Simulation summary

According to GGA-PBEsol, Ba2AgCu (R3m) has a V/N of 36.5 A^3/atom.
According to GGA-PBEsol, monoclinic V₂MgS₆ (C2/m) has a V/N of 22.1 A^3/atom.
According to r²SCAN+D3(BJ), rhombohedral GaInSc₂N₄ (R3m) has a V/N of 11.1 A^3/atom.
According to LAK, hexagonal Bi₂ZnCdRb₂ (P6̄m2) has a V/N of 40.8 A^3/atom.
At the GGA-PBEsol level, triclinic Au₂SbAsS₄ (P1) ((010)-plane biaxial strain: -1%) shows a V/N of 24.0 A^3/atom.
At the N12 level, zinc-blende HgSe (F4̄3m) (ε_[111] = -1%, uniaxial) shows a V/N of 29.5 A^3/atom. In the lab, unstrained HgSe (F-43m) shows a volume of 28.15 Å³/atom (diffraction).
At the SevenNet-l3i5 (machine-learned potential) level, IrAl5 (I4/mcm) shows a V/N of 16.7 A^3/atom.
At the LDA level, orthorhombic Al₃Ti (Pmmm) shows a V/N of 15.5 A^3/atom.
According to GGA-PBEsol, B2 CoTi ((110)-plane biaxial strain: +1%) has a V/N of 12.9 A^3/atom.
At the rigid-ion Morse (force field) level, MgZnO2 (C2/m) shows a V/N of 9.3 A^3/atom.
According to GGA-PBEsol, hexagonal SnInAg (P6₃mc) has a V/N of 23.7 A^3/atom.
At the r²SCAN+SOC level, Zr4AgZn3 (P4/mmm) shows a V/N of 18.8 A^3/atom.
According to mBEEF, rhombohedral YLi₂O₆I (R3̄) (at p = 16 GPa) has a V/N of 10.3 A^3/atom.
At the HSE level, rhombohedral Al₂In₃P₄Sb (R3m) ((0001)-plane biaxial strain: +1.5%) shows a V/N of 25.7 A^3/atom.
According to GGA-PBEsol, tetragonal SnMnTl₂Se₄ (I4̄2m) has a V/N of 26.2 A^3/atom.
At the r²SCAN level, Sc2Zn (I4/mmm) shows a V/N of 20.9 A^3/atom.
At the r²SCAN-L level, monoclinic TiKO₃ (C2/m) shows a V/N of 12.4 A^3/atom.
According to r²SCAN, TiO (P-62m) has a V/N of 10.3 A^3/atom. As measured, TiO (Fm-3m) has a volume of 9.11 Å³/atom (diffraction).
At the mBEEF level, trigonal NbTi₂HfN₄ (P3m1) shows a V/N of 10.2 A^3/atom.
According to PBEsol+D3(BJ), trigonal AlAgS₂ (P3m1) has a V/N of 17.5 A^3/atom. As measured, it has a volume of 18.14 Å³/atom (diffraction).
According to r²SCAN, tetragonal Sc₂AgAsSe₂ (I4̄m2) (ε_[100] = +3%, uniaxial) has a V/N of 27.8 A^3/atom.
At the r²SCAN level, hexagonal Sc₂CSb (P6₃/mmc) shows a V/N of 18.0 A^3/atom.
At the SOGGA11 level, rhombohedral Sn₃Ge₃Si₂ (R3m) shows a V/N of 26.1 A^3/atom.
According to HSE, BaZn2AlSi (Fmm2) has a V/N of 21.7 A^3/atom.
According to HSE, Sc2O (P4/nmm) has a V/N of 15.2 A^3/atom.
At the r²SCAN level, Sc2SbSe (R-3m) shows a V/N of 22.8 A^3/atom.
At the LDA level, epsilon-InSe (P-6m2) shows a V/N of 27.7 A^3/atom.
According to LDA, cubic ZrAg₃KSe₄ (P4̄3m) (ε_[110] = +1.6%, uniaxial) has a V/N of 27.8 A^3/atom.
According to HSE, TiTa4Mo (C2/m) (+0.75% uniaxial strain along [100]) has a V/N of 17.5 A^3/atom.
At the PET-OMat-S (machine-learned potential) level, orthorhombic AlZrSb₂ (Amm2) shows a V/N of 23.1 A^3/atom.
According to WC, tetragonal CuNa₂AsTe₄ (I4̄2m) has a V/N of 32.8 A^3/atom.
According to LDA, MgCdZn2S4 (P-42m) (-2% biaxial strain in the (001) plane) has a V/N of 20.4 A^3/atom.